{"compound": "fluorite CdF2 (111)", "space_group": "Fm-3m, No. 225", "system": "15.8 Å film", "method": "HSE06@PBE", "conduction band minimum below the vacuum level [eV]": 4.93, "experimental value": "CdF2 (fluorite, Fm-3m): electron affinity 4 eV (single crystal, photoemission yield)"}
{"compound": "tetragonal SnS2 (110)", "space_group": "I-42d, No. 122", "system": "10.8 Å film", "method": "DFT (PBE)", "conduction band minimum below the vacuum level [eV]": 5.09, "experimental value": "SnS2 (P-3m1): electron affinity 4.16 eV (single crystal, 300 K, slight surface contamination, possible band bending, XPS and IPES)"}
{"compound": "CuPt-ordered GaAlAs2 (11-20)", "space_group": "R3m, No. 160", "system": "16.0 Å film", "method": "BLYP", "conduction band minimum below the vacuum level [eV]": 3.67}
{"compound": "TaNbSe2S2I4", "system": "sheet", "method": "DFT (PBEsol)", "conduction band minimum below the vacuum level [eV]": 3.71}
{"compound": "orthorhombic ZrSnS4 (110)", "space_group": "Imma, No. 74", "system": "5.1 Å film", "method": "DFT (PBE)", "conduction band minimum below the vacuum level [eV]": 4.94}
{"compound": "NaCl-type NaBr (001)", "system": "14.8 Å film", "method": "HSE06@PBE", "conduction band minimum below the vacuum level [eV]": 1.82, "experimental value": "NaBr (Fm-3m): electron affinity 0.4 eV (experimental parameter quoted from the review by Poole et al.)"}
{"compound": "NiTeSe", "space_group": "P3m1", "system": "(11-20) surface, 3.7 Å film", "method": "DFT (r2SCAN)", "conduction band minimum below the vacuum level [eV]": 4.55}
{"compound": "orthorhombic GeSe", "system": "sheet, 3 layers", "method": "hybrid DFT (HSE06)", "conduction band minimum below the vacuum level [eV]": 3.43, "experimental value": "GeSe (Pnma): electron affinity 4.27 eV (ionisation energy less the band gap)"}